First-principles data

## trigonal ordered Rb0.5K0.5AuTe (P-3m1)
r2SCAN+rVV10 results
calculated VBM–CBM gap: 0.00 eV

## rhombohedral ReVBr6 (R3)
r2SCAN+U results
formation energy from the elements: -0.75 eV atom⁻¹

## cubic IrRh3Tm4H6 (Im-3m)
r²SCAN results
formation energy from the elements: -0.73 eV atom⁻¹

## cubic VLiK2F6 (Fm-3m)
r2SCAN+U results
density: 3.26 g cm⁻³

## hexagonal TaC (P63/mmc)
GGA-PBE results
average volume per atom: 11.8 Å³ per atom
lab value: TaC (Fm-3m): volume = 11.04 Å³/atom (diffraction)

## La6Ru3I2 (P-3m1)
r2SCAN+rVV10 results
formation energy from the elements: -0.69 eV atom⁻¹

## orthorhombic AuRb (Cmcm)
r²SCAN results
calculated VBM–CBM gap: 0.33 eV

## FeCo2As (Fm-3m)
r²SCAN results
bulk modulus B: 167 GPa

## monoclinic EuNa4Si2Te6 (C2)
GGA-PBE results
average volume per atom: 32.2 Å³ per atom

## rhombohedral UCu3O6 (R-3)
r2SCAN+U results
density: 7.26 g cm⁻³
energy above the lowest-energy combination of other phases: 208 meV per atom

## hexagonal NbBS (P-6m2)
r2SCAN+rVV10 results
calculated VBM–CBM gap: 0.00 eV

## hexagonal Ir3Ta (P63/mmc)
GGA-PBE results
formation energy from the elements: -0.68 eV atom⁻¹

## Na3VO4 (Pmn21)
GGA-PBE results
calculated VBM–CBM gap: 3.99 eV

## Ba7Ir6O19 (C2/m)
r²SCAN results
density: 8.65 g cm⁻³
energy above the lowest-energy combination of other phases: 1 meV per atom
cohesive energy of the solid: 5.37 eV atom⁻¹

## monoclinic BeCs2HBr3 (P21/c)
r2SCAN+rVV10 results
magnetic moment per atom: 0.00 Bohr magnetons per atom

## tetragonal Mo2Nb3GdH4 (P4/mmm)
r²SCAN results
largest atomic magnetic moment: 6.86 μ_B
saturation magnetisation μ_0M_s: 0.66 T
spin polarization ratio at the Fermi energy (absolute value): 11 %
E(lowest non-FM order) − E(FM): 0.0 meV per magnetic atom